* ThRhSi3 (I4mm): PET-MAD-S 1.6 (machine-learned potential) average volume per atom 17.4 A^3/atom
* monoclinic ordered W$_{0.5}$Mo$_{0.5}$O$_3$ (No. 6): rev-vdW-DF2 average volume per atom 12.7 A^3/atom
* rhombohedral SnBiSbTe$_4$ (No. 160): rev-vdW-DF2 average volume per atom 33.4 A^3/atom
* monoclinic ordered Sn$_{2.5}$Ge$_{0.5}$N$_4$ (No. 6): PET-OMAD-S (machine-learned potential) average volume per atom 15.5 A^3/atom
* hexagonal ordered Sn$_{0.5}$Si$_{0.5}$C (No. 187): r2SCAN+rVV10 average volume per atom 17.1 A^3/atom
* trigonal TiSnSi$_2$O$_8$ (No. 156): rigid-ion Morse (force field) average volume per atom 21.3 A^3/atom
* rhombohedral ordered AlSb$_{0.5}$P$_{0.5}$ (No. 160): MACE-MPA-0 (machine-learned potential) average volume per atom 24.7 A^3/atom
* rhombohedral In$_2$CN (No. 166): PBE average volume per atom 13.6 A^3/atom
* RuOCl2 (Immm): PBE+D3(BJ) average volume per atom 18.4 A^3/atom
* rocksalt lead(II) selenide: SCAN average volume per atom 29.1 A^3/atom; vs measured: volume = 28.71 Å³/atom (diffraction)
* A15 Ta$_3$Sb: PBE average volume per atom 18.6 A^3/atom; vs measured: volume = 18.24 Å³/atom (diffraction)
* CaZnF4 (P4/mmm): PBEsol average volume per atom 11.8 A^3/atom; vs measured: CaZnF4 (I41/a): volume = 13.00 Å³/atom (diffraction)
* cubic ordered HgTe$_{0.25}$Se$_{0.75}$ (No. 215): PBE average volume per atom 32.2 A^3/atom
* ZrCoBi (F-43m): SevenNet-0 (machine-learned potential) average volume per atom 20.4 A^3/atom
* rhombohedral ordered In$_{0.5}$Ga$_{0.5}$Te (No. 166): PBE average volume per atom 29.0 A^3/atom
* triclinic BiSbP$_2$O$_{10}$ (No. 2): PBE average volume per atom 13.6 A^3/atom
* cubic AuSn$_2$ (No. 225): PBEsol average volume per atom 24.8 A^3/atom; vs measured: AuSn2 (Pbca): volume = 23.88 Å³/atom (diffraction)
* monoclinic Ge$_2$BiSbTeSe$_4$ (No. 8): PET-MAD-S 1.6 (machine-learned potential) average volume per atom 29.4 A^3/atom
* face-centered cubic palladium: PBEsol average volume per atom 14.5 A^3/atom; vs measured: volume = 14.75 Å³/atom (diffraction)
* tetragonal PdPtS$_2$ (No. 98): revTPSS average volume per atom 18.6 A^3/atom
* GeSiO4 (P21/c): LDA average volume per atom 8.3 A^3/atom
* GeSi2N4 (Cc): SevenNet-l3i5+D3(BJ) (machine-learned potential) average volume per atom 10.1 A^3/atom
* α-gallium(III) oxide: PBE average volume per atom 10.1 A^3/atom; vs measured: Ga2O3 (C2/m): volume = 10.44 Å³/atom (273 K, diffraction)
* cubic CrW (No. 221): PET-OMat-S (machine-learned potential) average volume per atom 13.9 A^3/atom